We ran r²SCAN+rVV10 on monoclinic NbGdO4 and found that its bulk modulus is 151 GPa. Experiment gives it a bulk modulus of 164 GPa (powder, high-pressure X-ray diffraction).
When the (1 1 2) Mn2WB4 surface (Immm, #71) is calculated with r2SCAN meta-GGA (remark: on (112), next to B, Mn and W), the energy of H2's fragments side by side in r2SCAN is -0.67 eV.
When O in an interstitial position (O_i) in SmCsSiS4 (P2_12_12_1, #19) is calculated with r²SCAN+rVV10 (remark: 4f moments left out), the volume that one added O atom takes up is 13.7 Å³ and the change of the cell's net moment with one O atom added is 0.00 μB.
We ran r²SCAN+rVV10 on ReCd8Hg3Te12 (P1, #1) and found that its largest atomic moment is 1.72 μB and its magnetisation is 0.04 T.
When H in an interstitial position (H_i) in Ga3Cu2Th (P6/mmm, #191) is calculated with r2SCAN meta-GGA, the binding energy of one added H atom is -0.17 eV, the volume that one added H atom takes up is 4.1 Å³ and the change of the cell's net moment with one H atom added is 0.00 μB.
We ran DFT (PBEsol) on Ti3Na2O7 (P2_1/m, #11) and found that its volume is 12.0 Å³/atom. When Ti3Na2O7 (P21/m) is measured, the volume is 12.16 Å³/atom (diffraction).
We ran r²SCAN+rVV10 on the (10-17) BiLiGe3Te5 surface (R3m, #160) and found that its surface energy is 0.41 J/m2.
We ran r²SCAN+rVV10 on Rb2SnO6H6 (R-3, #148) and found that its density is 3.93 g/cm³, its energy above competing phases is -29 meV/atom and its cohesive energy is 3.90 eV/atom.